First-principles data

Cd<sub>2</sub>ZnGe (F-43m) by DFT (r2SCAN) (remark: doubtful: the cell is unstable against strain in DFT) => elastic constant C<sub>11</sub> 47.80 GPa, elastic constant C<sub>12</sub> 73.55 GPa, elastic constant C<sub>44</sub> -44.99 GPa
Ta<sub>2</sub>RuCu (I4/mmm) by revPBE => near-Fermi-level density of states (DOS, window half-width ≈ 0.2 eV) 0.711 states/eV per atom, mean magnitude of the group velocity on the Fermi surface 4.722 10⁵ m/s
SrPb (P4/mmm) by RPBE (remark: doubtful: it includes the strain energy of another functional's geometry) => ΔE<sub>mix</sub> vs. Fm-3m Sr and Fm-3m Pb -470.3 meV/atom
NaAg<sub>2</sub> (Fd-3m), biaxial ε<sub>∥</sub> = +1%, (001) plane by DFT (PBEsol) => out-of-plane (c-axis) ρλ product 13.84 10⁻¹⁶ Ω m², E(ε) − E(0) 1.036 meV/atom, average of the two in-plane principal stresses (tension taken as positive) 0.795 GPa
cubic antiperovskite Na<sub>3</sub>OCl, biaxial ε<sub>∥</sub> = +1%, (001) plane by optB86b-vdW => V/N 18.4 Å³/atom [measured: unstrained Na3OCl (Pm-3m): volume = 18.18 Å³/atom (diffraction)]
Ti<sub>2</sub>CAs (R-3m) by MACE-MPA-0 (machine-learned potential) => lowest optical phonon frequency at Γ (imaginary shown as negative) 171.2 cm^-1
TaNbC2 (P4/mmm) by DFT (r2SCAN) => near-Fermi-level density of states (DOS, window half-width ≈ 0.2 eV) 0.323 states/eV per atom, mean magnitude of the group velocity on the Fermi surface 8.969 10⁵ m/s, G<sub>VRH</sub> 204.9 GPa, Hill-averaged Young's modulus 508.2 GPa, elastic constant C<sub>11</sub> 582.0 GPa, elastic constant C<sub>12</sub> 228.2 GPa
CdCS3 (R-3c) by DFT (r2SCAN) => effective mass of electrons 0.53 mₑ
AuGaO<sub>2</sub> (R-3m) by DFT (PBEsol) (remark: without LO-TO splitting) => highest optical phonon frequency at Γ 663 cm^-1
cubic BAs (F-43m) by PET-OMAD-S (machine-learned potential) => isotropic average of the lattice thermal conductivity tensor at 300 K 726.5 W/(m K), isotopically pure lattice thermal conductivity κ<sub>pure</sub> at 300 K, averaged over x, y and z 787.7 W/(m K) [measured: thermal conductivity = 1300 W/(m K) (zincblende, single crystal, 298 K, nearly defect-free)]
wurtzite GeC, at 1.5 GPa by DFT (PBEsol) => lattice parameter a 3.220 Å, c-axis length 5.298 Å, ρ 5.909 g cm⁻³, average nearest-neighbor distance 1.974 Å, shortest bond length from C to its first coordination sphere 1.974 Å, first-shell C bond distance (max.) 1.985 Å
antifluorite Li<sub>2</sub>Se (Fm-3m) by revPBE => V/N 18.9 Å³/atom [measured: volume = 18.05 Å³/atom (diffraction)]